Simulation summary

Calculations on In2Ga3As4Sb (Imm2) with DFT-r2SCAN yield a volume of 26.2 Å³ per atom.
Calculations on In2CdBa2O6 (C2/m) with HISS yield a volume of 17.5 Å³ per atom.
Calculations on L10 PtFe (P4/mmm) (at 3 GPa) with SCAN yield a volume of 13.3 Å³ per atom. In the lab, PtFe (P4/mmm) at ambient pressure shows a volume of 13.70 Å³/atom (diffraction).
With DFT-r2SCAN, we obtain for chalcopyrite-type CuPN2 a volume of 9.6 Å³ per atom.
With TPSS, we obtain for GaZnHf4N2 (P-6m2) a volume of 15.4 Å³ per atom.
Calculations on ZnHgMg2S4 (P3m1) (at 1 GPa) with MACE-MPA-0 (machine-learned potential) yield a volume of 23.0 Å³ per atom.
With LAK, we obtain for NaSe (P6_3/mmc) a volume of 25.2 Å³ per atom.
With DFT-PBEsol, we obtain for GaNaO2 (I-42d) (-3% biaxial strain in the (100) plane) a volume of 12.4 Å³ per atom. As measured, unstrained GaNaO2 (Pna21) has a volume of 13.12 Å³/atom (diffraction).
With SOGGA, we obtain for AlGaP2 (R-3m) (+1% biaxial strain in the (0001) plane) a volume of 20.7 Å³ per atom.
Calculations on Ga5RuHf (P4/mmm) with DFT-r2SCAN yield a volume of 16.7 Å³ per atom.
Calculations on VSiC2 (Pmn2_1) with DFT-r2SCAN yield a volume of 10.9 Å³ per atom.
With PET-MAD-S 1.6 (machine-learned potential), we obtain for InCu4Lu (F-43m) (+2.4% biaxial strain in the (001) plane) a volume of 15.2 Å³ per atom.
With MACE-MPA-0+D3(BJ) (machine-learned potential), we obtain for Zn3Hg2MgS6 (P3m1) a volume of 22.0 Å³ per atom.
With DFT-r2SCAN, we obtain for LaTi2MgC (P4/mmm) a volume of 19.7 Å³ per atom.
Calculations on Ca4N4SeS (C2) with HISS yield a volume of 18.8 Å³ per atom.
With optPBE-vdW, we obtain for Zr2S (P6_3/mmc) a volume of 20.6 Å³ per atom.